Compound & Symmetry & System & experiment & Functional & Remark & Result \\
\hline
ZrNbSi$_4$ & No. 22 & - & - & DFT-PBE & - & D$_{calc}$ 5.255 g/cm^3; average nearest-neighbour interatomic distance 2.610 Å; lattice parameter along the a axis 4.973 Å; b lattice parameter 8.530 Å; c-axis lattice parameter 8.832 Å; mean Nb-site bond distance (CN = 10) 2.781 Å \\
MoNiCu & P3m1 & - & - & EAM (force field) & without LO-TO splitting & top zone-centre optical mode 218 1/cm \\
NbSeTe & No. 156 & +0.75% biaxial strain in the (0001) plane & - & optB86b-vdW & doubtful & density of states N(E) averaged over approximately E$_F$ ± 0.4 eV 0.754 states/eV per atom \\
rutile MgF2 & P42/mnm & - & - & DFT-PBE & - & orientationally averaged effective hole mass (harmonic average) 3.073 mₑ \\
B2 ZrRu & Pm-3m & - & volume = 17.21 Å³/atom (diffraction) & DFT-r2SCAN & - & atomic volume 17 A^3/atom \\
ordered AlP$_{0.5}$As$_{0.5}$ & No. 160 & -1.5% uniaxial strain along [11-20] & - & HSE06@PBE & - & calculated E$_g$ 2.0 eV \\
Co3Pd2Ni2 & R3m & +0.8% biaxial strain in the (0001) plane & - & DFT-PBE & - & magnetization M 1.0 Bohr magnetons per atom \\
HfZrNb2O8 & P2/m & +3% uniaxial strain along [010], other dimensions held & - & DFT-PBE & doubtful: the average over energy may be far from the value at the Fermi level itself, and can even change the other way & density of states N(E) averaged over approximately E$_F$ ± 0.4 eV 0.642 states/eV per atom \\
Ba3Mn4Ge16 & I4/mmm & - & - & DFT-PBE & - & atomic volume 21 A^3/atom \\
CaMnF4 & I4/mcm & - & - & DFT-HSE06 & - & calculated E$_g$ 5.1 eV \\
Bi2In2Se3Te3 & Cm & - & - & PET-OMat-S+D3(BJ) (machine-learned potential) & - & lowest zone-center optical phonon frequency (negative if imaginary) -51.01 1/cm \\
LiH & Fm-3m & -1.6% uniaxial strain along [111] & - & PET-OMAD-S (machine-learned potential) & - & strain energy per atom 0.532 meV per atom; uniaxial stress (tension positive) -1.368 GPa \\
ordered Sn$_{0.25}$Si$_{0.75}$O$_2$ & No. 156 & - & - & HSE06@PBE & - & calculated E$_g$ 5.2 eV \\
Hf$_5$CN$_4$ & No. 166 & +3% biaxial strain in the (0001) plane, other dimensions held & - & DFT-PBEsol & - & density of states N(E) averaged over approximately E$_F$ ± 0.2 eV 0.307 states/eV per atom; average in-plane normal stress (+ tensile, − compressive) 17.46 GPa \\
MnBi2Te4 & - & sheet & - & DFT (LDA) & - & valence band maximum below the vacuum level 4.9 eV \\
In3ScAl2N6 & P31m & - & - & DFT-PBE & - & E$_{form}$ -0.6 eV atom⁻¹ \\
rocksalt aluminium nitride & - & +2% uniaxial strain along [111], other dimensions held & AlN (F-43m): highest zone-centre phonon = 646 cm⁻¹ (film, infrared spectroscopic ellipsometry) & PBEsol+D3 & without LO-TO splitting & top zone-centre optical mode 467 1/cm \\
CrCTe & No. 31 & +1% biaxial strain in the (010) plane & - & DFT-PBE & - & density of states N(E) averaged over approximately E$_F$ ± 0.2 eV 0.326 states/eV per atom; spin polarisation near the Fermi level 69.73 %; largest single-site spin moment (m$_{max}$) 2.342 Bohr magnetons; strain energy per atom 2.209 meV per atom; average in-plane normal stress (+ tensile, − compressive) 2.409 GPa \\
ZrSnSe$_4$ & - & two-dimensional structure, -1.6% biaxial strain in its plane & - & revPBE & - & density of states N(E) averaged over approximately E$_F$ ± 0.2 eV 0.189 states/eV per atom \\
B2 MnAu & No. 221 & +3% biaxial strain in the (111) plane, other dimensions held & - & DFT-r2SCAN & - & magnetization M 0.0 Bohr magnetons per atom \\
HfTiSi$_2$O$_8$ & No. 6 & -1% biaxial strain in the (001) plane & - & PET-MAD-S 1.6 (machine-learned potential) & - & strain energy per atom 2.479 meV per atom; average in-plane normal stress (+ tensile, − compressive) -4.108 GPa \\
NbW$_2$Mo & No. 6 & +0.75% uniaxial strain along [100] & - & DFT-r2SCAN & - & density of states N(E) averaged over approximately E$_F$ ± 0.2 eV 0.386 states/eV per atom; Fermi velocity averaged over the Fermi surface 7.788 10⁵ m/s; strain energy per atom 0.646 meV per atom; uniaxial stress (tension positive) 1.760 GPa \\
stannite copper cadmium tin selenide & - & - & volume = 24.26 Å³/atom (diffraction) & PET-OMAD-S+D3(BJ) (machine-learned potential) & - & atomic volume 23 A^3/atom \\
W3ReS8 & Pmm2, orthorhombic & - & - & PBE+D3(BJ) & - & D$_{calc}$ 7.944 g/cm^3; average nearest-neighbour interatomic distance 2.398 Å; lattice parameter along the a axis 3.144 Å; b lattice parameter 12.11 Å; c-axis lattice parameter 5.458 Å; mean W-site bond distance (CN = 6) 2.409 Å \\
NaAlTe$_2$ & No. 38 & - & - & PBE+D3(BJ) & - & E$_{form}$ -0.4 eV atom⁻¹ \\
PbSiP2 & P3m1 & - & - & PBE+D3(BJ) & - & lattice parameter along the a axis 3.722 Å; c-axis lattice parameter 8.464 Å; D$_{calc}$ 4.860 g/cm^3; average nearest-neighbour interatomic distance 2.350 Å; minimum first-shell distance around P 2.212 Å; maximum first-shell P–neighbour separation r$_{max}$ 2.346 Å \\
AlCu & No. 166 & +2.4% biaxial strain in the (10-10) plane & unstrained AlCu (C2/m): volume = 14.03 Å³/atom (diffraction) & EAM (force field) & - & atomic volume 13 A^3/atom \\
Ca$_2$BiTaO$_6$ & No. 14 & - & - & DFT-PBE & - & orientationally averaged effective hole mass (harmonic average) 0.875 mₑ \\
yttrium oxide iodide & No. 129 & - & - & MACE-MPA-0+D3(BJ) (machine-learned potential) & - & atomic volume 24 A^3/atom \\
LaPdCu$_4$ & No. 160 & at 9 GPa & - & PET-OMat-S (machine-learned potential) & - & atomic volume 15 A^3/atom \\
Ta$_2$NbC$_3$ & No. 38 & on the lattice of Ta2NbN3 & - & DFT-PBE & - & density of states N(E) averaged over approximately E$_F$ ± 0.2 eV 0.710 states/eV per atom \\
HfMo$_2$N$_3$ & No. 8 & - & - & DFT-PBE & - & E$_{form}$ -0.8 eV atom⁻¹ \\